DFT results

CuAlCr4S8 (F-43m) by PBE → cell length a 9.962 Å, mass density 3.729 g cm⁻³, average nearest-neighbour interatomic distance 2.320 Å, shortest bond length from Al to its first coordination sphere 2.294 Å, longest Al bond length in the first coordination shell 2.294 Å [experiment: a = 9.941 Å (300 K, synchrotron powder XRD)]
lead oxalate (PbC2O4) (P-1), +1% (001) biaxial strain by rev-vdW-DF2 → cell length a 5.591 Å, length of lattice vector b 5.725 Å, c-axis lattice parameter 6.771 Å, mass density 5.279 g cm⁻³, average nearest-neighbour interatomic distance 1.440 Å, shortest bond length from C to its first coordination sphere 1.260 Å
Zn3S2Se (I-4m2), -1% (001) biaxial strain by r2SCAN → cell length a 3.836 Å, c-axis lattice parameter 16.63 Å, mass density 4.604 g cm⁻³, average nearest-neighbour interatomic distance 2.353 Å, shortest bond length from Zn to its first coordination sphere 2.338 Å, longest Zn bond length in the first coordination shell 2.424 Å
TaIrSi2 (Pmn21), -3% (001) biaxial strain by PBE → cell length a 4.002 Å, length of lattice vector b 5.434 Å, c-axis lattice parameter 5.194 Å, mass density 12.62 g cm⁻³, average nearest-neighbour interatomic distance 2.510 Å, shortest bond length from Si to its first coordination sphere 2.462 Å
Pt5Al3 (Pbam), -2.4% (001) biaxial strain by PBEsol → cell length a 5.280 Å, length of lattice vector b 10.50 Å, c-axis lattice parameter 4.068 Å, mass density 15.55 g cm⁻³, average nearest-neighbour interatomic distance 2.538 Å, shortest bond length from Pt to its first coordination sphere 2.473 Å [experiment: Pt5Al3 (Ge3Rh5 type, Pbam): a = 5.417, b = 10.704, c = 3.956 Å (powder XRD with LaB6 standard, on the paper's own axes); unstrained Pt5Al3 (Pbam): density 15.342 g/cm³ (X-ray)]
Sc5In2N7 (Immm) by PBEsol → cell length a 3.212 Å, length of lattice vector b 4.531 Å, c-axis lattice parameter 22.32 Å, mass density 5.648 g cm⁻³, average nearest-neighbour interatomic distance 2.230 Å, shortest bond length from Sc to its first coordination sphere 2.194 Å
B2 PdCu (Pm-3m) by PBEsol → cell length a 2.962 Å, mass density 10.86 g cm⁻³, average nearest-neighbour interatomic distance 2.565 Å, shortest bond length from Cu to its first coordination sphere 2.565 Å, longest Cu bond length in the first coordination shell 2.565 Å [experiment: a = 2.99 Å (CsCl type)]
Ag3CuNi2Sn2 (Pm), -1% uniaxial strain parallel to [001] by r2SCAN → cell length a 5.188 Å, length of lattice vector b 4.447 Å, c-axis lattice parameter 5.517 Å, mass density 9.684 g cm⁻³, average nearest-neighbour interatomic distance 2.664 Å, shortest bond length from Cu to its first coordination sphere 2.678 Å
MnRu15Al4 (P4/mmm) by PBE → cell length a 3.802 Å, c-axis lattice parameter 19.17 Å
WMoGeSi3 (Cm) by PBEsol → cell length a 8.536 Å, length of lattice vector b 3.226 Å, c-axis lattice parameter 6.454 Å, mass density 8.811 g cm⁻³, average nearest-neighbour interatomic distance 2.599 Å, conventional-cell β 112.1 degrees
TaWC2 (C2/m), -0.75% (001) biaxial strain by PBEsol → cell length a 10.23 Å, length of lattice vector b 3.081 Å, c-axis lattice parameter 5.444 Å, mass density 15.30 g cm⁻³, average nearest-neighbour interatomic distance 2.148 Å, shortest bond length from W to its first coordination sphere 2.136 Å
InAl (R-3m), at 8 GPa by PBEsol → cell length a 3.049 Å, c-axis lattice parameter 14.06 Å, mass density 6.239 g cm⁻³, average nearest-neighbour interatomic distance 2.931 Å, shortest bond length from Al to its first coordination sphere 2.931 Å, longest Al bond length in the first coordination shell 3.049 Å